DFT results

r²SCAN run on face-centered cubic Ru finished: elastic tensor component C44 = 256.4 GPa, Hill-averaged Poisson ratio = 0.256, longitudinal sound velocity v_l (polycrystalline) = 6.904 km s⁻¹, transverse wave speed c_T in a polycrystalline solid = 3.953 km s⁻¹, Debye temperature (elastic) = 548.3 K [measured: Ru (P63/mmc): longitudinal speed of sound = 6.78 km/s (single crystal, 295 K), transverse speed of sound = 3668 m/s (polycrystal, 293 K), Debye temperature = 555 K (compiled low-temperature limit); Ru (hcp, P63/mmc): Poisson's ratio = 0.25 (298 K, annealed)]
PBE0@PBE run on Hf3ZrO8 (P-4m2), -0.8% biaxial strain in the (100) plane finished: calculated minimum direct energy gap = 7.045 eV